Computed values

With r2SCAN, we obtain for orthorhombic ordered Mg₀.₂Zn₀.₈S₀.₈Se₀.₂ (Imm2) a length of lattice vector a of 3.886 Å, a b of 3.887 Å, a c-axis lattice parameter of 27.52 Å, a density of 3.939 g/cm3 and a mean nearest-neighbour (NN) spacing of 2.365 Å.

With r2SCAN, we obtain for tetragonal BaCaBiF (P4/nmm) a length of lattice vector a of 4.994 Å, a c-axis lattice parameter of 9.819 Å, a density of 5.497 g/cm3 and a mean nearest-neighbour (NN) spacing of 2.950 Å.

With r2SCAN, we obtain for TaRuNiCu (Pmmm) (-2.4% biaxial strain in the (001) plane) a length of lattice vector a of 3.417 Å, a b of 3.698 Å, a c-axis lattice parameter of 4.066 Å, a density of 13.07 g/cm3, a mean nearest-neighbour (NN) spacing of 2.517 Å and a shortest Cu–X distance (X in the first shell) of 2.517 Å.

With HSE06, we obtain for monoclinic ordered AgGaS₁.₅Te₀.₅ (C2) (under biaxial strain of +3% in the (001) plane) a length of lattice vector a of 12.55 Å, a b of 6.011 Å, a c-axis lattice parameter of 5.880 Å, a density of 4.906 g/cm3, a mean nearest-neighbour (NN) spacing of 2.426 Å and a shortest Te–X distance (X in the first shell) of 2.598 Å.

Calculations on TaPd5 (Cmmm) (+2.4% biaxial strain in the (010) plane) with r2SCAN yield a length of lattice vector a of 4.047 Å, a b of 11.29 Å, a c-axis lattice parameter of 4.057 Å, a density of 12.77 g/cm3, a mean nearest-neighbour (NN) spacing of 2.718 Å and a shortest Ta–X distance (X in the first shell) of 2.707 Å.

Calculations on orthorhombic ordered Sn₀.₂₅Si₀.₇₅ (Pmmn) (under biaxial strain of -2.25% in the (010) plane) with HSE06 yield a length of lattice vector a of 3.940 Å, a b of 8.180 Å, a c-axis lattice parameter of 5.606 Å, a density of 3.731 g/cm3, a mean nearest-neighbour (NN) spacing of 2.384 Å and a shortest Sn–X distance (X in the first shell) of 2.525 Å.

Calculations on tetragonal ordered Rb₂S₀.₅Se₀.₅ (P4/mmm) (under biaxial strain of -1% in the (001) plane) with r2SCAN yield a length of lattice vector a of 5.533 Å, a c-axis lattice parameter of 7.981 Å, a density of 3.078 g/cm3, a mean nearest-neighbour (NN) spacing of 3.389 Å, a shortest Rb–X distance (X in the first shell) of 3.378 Å and a longest Rb–neighbour distance in the first coordination sphere of 4.104 Å.

With HSE06, we obtain for rhombohedral ordered Mg₀.₂₅Cd₀.₇₅S₀.₅Se₀.₅ (R3m) (under biaxial strain of +2% in the (0001) plane) a length of lattice vector a of 3.977 Å, a c-axis lattice parameter of 37.64 Å, a density of 5.639 g/cm3, a mean nearest-neighbour (NN) spacing of 2.758 Å, a shortest S–X distance (X in the first shell) of 2.685 Å and a longest S–neighbour distance in the first coordination sphere of 2.781 Å.

With r2SCAN, we obtain for wurtzite MgTe (P6₃mc) a length of lattice vector a of 4.573 Å, a c-axis lattice parameter of 7.451 Å, a density of 3.739 g/cm3, a mean nearest-neighbour (NN) spacing of 2.797 Å and a mean nearest-neighbour (NN) distance of tellurium for a coordination number of 4 of 2.798 Å. Measurements on MgTe (P63mc) find a = 4.52, c = 7.33 Å (wurtzite) and a density of 3.85 g/cm³ (wurtzite).

Calculations on rhombohedral CaSc₂ZrO₆ (R3) (under 7.5 GPa) with r2SCAN yield a length of lattice vector a of 5.420 Å, a c-axis lattice parameter of 14.12 Å, a density of 4.399 g/cm3, a mean nearest-neighbour (NN) spacing of 2.058 Å, a shortest O–X distance (X in the first shell) of 2.014 Å and a longest O–neighbour distance in the first coordination sphere of 2.434 Å.

Calculations on tetragonal AgIn₃As₂S₂ (P-4m2) (under 3 GPa) with HSE06 yield a length of lattice vector a of 4.163 Å, a c-axis lattice parameter of 11.73 Å, a density of 5.444 g/cm3, a mean nearest-neighbour (NN) spacing of 2.530 Å, a shortest In–X distance (X in the first shell) of 2.492 Å and a longest In–neighbour distance in the first coordination sphere of 2.586 Å.

With r2SCAN, we obtain for triclinic Zn₃V₂O₈ (P-1) a length of lattice vector a of 5.247 Å, a b of 5.276 Å, a c-axis lattice parameter of 6.722 Å, a density of 4.425 g/cm3, a mean nearest-neighbour (NN) spacing of 1.767 Å and a shortest V–X distance (X in the first shell) of 1.665 Å. Experiment gives Zn3V2O8 (Cmce) a density of 5000 kg/m³.

Calculations on tetragonal Lu₂ZnIn (I4/mmm) with PBEsol yield a length of lattice vector a of 5.003 Å, a c-axis lattice parameter of 7.081 Å, a density of 9.934 g/cm3, a mean nearest-neighbour (NN) spacing of 3.064 Å and a mean nearest-neighbour (NN) distance of lutetium for a coordination number of 8 of 3.064 Å.

Calculations on tetragonal ordered Sc₀.₂Al₀.₈N (I-4m2) with r2SCAN yield a length of lattice vector a of 3.155 Å, a c-axis lattice parameter of 22.45 Å, a density of 3.314 g/cm3 and a mean nearest-neighbour (NN) spacing of 1.922 Å.

With r2SCAN, we obtain for PbSb2O6-type MnSb₂O₆ a length of lattice vector a of 5.216 Å, a c-axis lattice parameter of 4.639 Å, a density of 5.992 g/cm3, a mean nearest-neighbour (NN) spacing of 2.022 Å and a mean nearest-neighbour (NN) distance of antimony for a coordination number of 6 of 1.994 Å. In experiments on it, a = 5.207, c = 4.663 Å (298 K, diffraction).

Calculations on orthorhombic MnAl₅ (Amm2) with r2SCAN yield a length of lattice vector a of 4.473 Å, a b of 8.084 Å, a c-axis lattice parameter of 4.661 Å, a density of 3.740 g/cm3, a mean nearest-neighbour (NN) spacing of 2.619 Å and a mean nearest-neighbour (NN) distance of manganese for a coordination number of 12 of 2.686 Å.